{"formula": "Ga₂TeSe", "sg": "P6₃mc, no. 186", "case": "two-dimensional crystal, 2-layer slab", "xc": "r2SCAN+D3(BJ)", "remark": "doubtful", "ionization potential (IP) [eV]": 5.7}
{"formula": "Al₃Ni₂Rh", "sg": "C2/m, no. 12", "xc": "PBEsol", "volume per atom [Å^3/atom]": 12}
{"formula": "Ru", "case": "(10-10) film, about 12 Å thick, with Ni for the outermost Ru", "xc": "PBEsol", "electronic DOS in a window of about ±0.2 eV centered on the Fermi energy [states/eV per atom]": 1.161}
{"formula": "beta-tin-type indium antimonide", "xc": "PBE+D3", "remark": "doubtful", "electronic DOS in a window of about ±0.4 eV centered on the Fermi energy [states/eV per atom]": 0.449}
{"formula": "InN (indium nitride)", "case": "(101̄0)-oriented slab, ~12 Å thick", "xc": "PBE0@PBE", "ionization potential (IP) [eV]": 6.2}
{"formula": "Ga₃In₃B₂N₈", "sg": "Cm, no. 8", "xc": "PBE", "formation energy from the elements [eV per atom]": -0.1}
{"formula": "Si₂CGe", "sg": "P3m1, no. 156", "case": "(112̄0) facet, t_film = 5.2 Å", "xc": "PBE", "remark": "doubtful", "electronic DOS in a window of about ±0.2 eV centered on the Fermi energy [states/eV per atom]": 0.151}
{"formula": "GeSiO4", "sg": "Cc", "case": "(010) surface, 13.3 Å film", "xc": "PBEsol", "electron affinity (EA) [eV]": 5.6}
{"formula": "HfGeO₄ (hafnium germanate)", "sg": "Cmmm, no. 65", "case": "(100) facet, t_film = 9.8 Å", "xc": "revTPSS", "electron affinity (EA) [eV]": 7.0}
{"formula": "InSc₅N₆", "sg": "P3̄m1, no. 164", "xc": "HSE06", "theoretical max. energy gap near E_F [eV]": 1.360, "theoretical energy of the lowest unoccupied state relative to the highest occupied state [eV]": 1.360}
{"formula": "Ba2OI2", "sg": "Ibam", "case": "Se substituting for I, 12.5% Se", "xc": "PBE", "lattice parameter a [Å]": 7.779, "lattice constant b [Å]": 13.90, "cell length c [Å]": 6.890, "mean dopant-site bond length (CN = 10) [Å]": 3.823, "volume change per atom [%]": -1.549}
{"formula": "rutile germanium dioxide", "xc": "r2SCAN", "volume per atom [Å^3/atom]": 9, "observed": "volume 9.26 Å³/atom (diffraction)"}
{"formula": "Sc₂O₂Se", "sg": "I4/mmm, no. 139", "case": "V_Se (q = 0), 45-atom supercell, elemental reference states", "xc": "PBE", "formation energy [eV]": 3.0}
{"formula": "MnP-type cobalt arsenide", "case": "(010) facet, t_film = 3.5 Å", "xc": "r2SCAN+rVV10", "remark": "doubtful: it includes the strain energy of another functional's geometry", "surface energy γ [J/m2]": 1.0}
{"formula": "Fe₃AlCo₄", "sg": "Im3̄m, no. 229", "xc": "PBE", "electronic DOS in a window of about ±0.4 eV centered on the Fermi energy [states/eV per atom]": 0.560, "spin polarization near the Fermi level [%]": -30.89, "maximum local spin moment [Bohr magnetons]": 2.776, "mixing energy relative to CoFe and CoAl in the Pm3̄m structure [meV/atom]": 4.067}
{"formula": "NaYbS2", "sg": "R-3m", "case": "neutral Xe interstitial, 28-atom cell, from the pure elements", "xc": "PBEsol", "formation energy [eV]": 5.4}